DFT results

C$_{2}$WZr in #187, (0001)-plane biaxial strain: -1.2% | DFT-PBEsol | mean atomic volume: 11.3 Å3/atom
wurtzite SeZn | DFT-PBE | polycrystalline shear modulus in the Voigt-Reuss-Hill approximation: 26.86 GPa | E$_{Hill}$: 69.59 GPa | C11: 94.80 GPa | C12: 42.21 GPa | C13: 31.28 GPa [experiment: SeZn (F-43m): shear modulus = 29.1 GPa, Young's modulus = 69 GPa]
Pt6Ge2Si in P-6 | MACE-MPA-0 (machine-learned potential) (remark: without LO-TO splitting) | highest-frequency Γ mode without LO–TO splitting: 328 cm-1
Co$_{2}$Fe$_{3}$Mn in #164 | SevenNet-0 (machine-learned potential) | ΔH$_{f}$: -0.05 eV atom⁻¹
W4S7Se in P3m1, -0.5% biaxial strain in the (0001) plane | PBE+D3(BJ) | strain component in the direction normal to (0001): 0.166 %
AlN | PBE+D3(BJ) | directionally averaged hole effective mass (harmonic mean): 0.652 m0
AsO$_{6}$PbSb in #149, (0001)-plane biaxial strain: -1.2% | DFT (LDA) | E$_{strain}$: 3.972 meV per atom | average in-plane normal stress (+ tensile, − compressive): -3.810 GPa
WNbS3Te in P3m1 | DFT (LDA) | electronic density of states near the Fermi level (within about 0.2 eV): 0.705 states/eV per atom
As$_{3}$MoTaW in #187 | PET-OMAD-S (machine-learned potential) | ΔH$_{f}$: -0.26 eV atom⁻¹
ordered CoGe$_{0.25}$Si$_{0.75}$ in #146, external pressure of 4 GPa | DFT (LDA) | computed bandgap: 0.00 eV
AgAs$_{2}$ in #140 | DFT-r2SCAN (remark: doubtful: it includes the strain energy of another functional's geometry) | ΔH$_{f}$: 0.33 eV atom⁻¹
ReVS2Se2 in P3m1 | PBE+D3(BJ) | electronic density of states near the Fermi level (within about 0.2 eV): 0.849 states/eV per atom
B$_{5}$InN$_{6}$ in #187 | DFT (LDA) (remark: doubtful) | electronic density of states near the Fermi level (within about 0.4 eV): 0.089 states/eV per atom
hexagonal Na$_{3}$Sb, +3% strain applied along the [1$\bar{1}$00] axis | PET-OMat-S (machine-learned potential) | E$_{strain}$: 2.398 meV per atom | uniaxial stress σ (positive in tension): 0.797 GPa
Ni$_{2}$PdPtSi$_{4}$ in #6 | LAK | electronic density of states near the Fermi level (within about 0.2 eV): 0.293 states/eV per atom
S$_{6}$Sn$_{2}$Ta in #164, lattice fixed to that of TaSn$_{2}$Se$_{6}$ | r²SCAN+rVV10 | electronic density of states near the Fermi level (within about 0.2 eV): 0.292 states/eV per atom
ordered CrS$_{0.5}$Se$_{0.5}$ in #156, lattice fixed to that of Mn$_{2}$SSe | DFT-HSE06 | maximum local spin moment: 3.838 Bohr magnetons
C$_{5}$Ta$_{2}$Ti$_{2}$V in #166, (0001)-plane biaxial strain: -0.75% | DFT-r2SCAN | E$_{strain}$: 2.333 meV per atom | average in-plane normal stress (+ tensile, − compressive): -4.933 GPa
Al$_{2}$Ga$_{6}$S$_{2}$Se$_{3}$Te$_{3}$ in #6, external pressure of 1.5 GPa | r²SCAN+D3(BJ) | effective mass of electrons: 0.55 m0
N$_{7}$TiZr$_{6}$ in #166 | DFT (LDA) | unit cell dimension a: 3.174 Å | unit-cell edge length c: 54.28 Å | density ρ: 7.293 g cm⁻³ | average distance from each atom to its closest neighbor: 2.235 Å | minimum first-shell distance around N: 2.163 Å | longest N–neighbour distance in the first coordination sphere: 2.263 Å
B$_{4}$Ga$_{3}$InO$_{12}$ in #155, (0001)-plane biaxial strain: -2.4% | MACE-MPA-0+D3(BJ) (machine-learned potential) | mean atomic volume: 9.3 Å3/atom
ordered W$_{0.5}$Mo$_{0.5}$N in #164 | DFT-PBE | electronic density of states near the Fermi level (within about 0.2 eV): 0.432 states/eV per atom | average electron speed at the Fermi level: 7.435 10⁵ m/s
Lu2TiAlO6 in I4/m | revPBE (remark: doubtful: it includes the strain energy of another functional's geometry) | ΔH$_{f}$: -2.92 eV atom⁻¹
MgCuF4 in Cmmm | DFT-PBEsol | ΔH$_{f}$: -2.49 eV atom⁻¹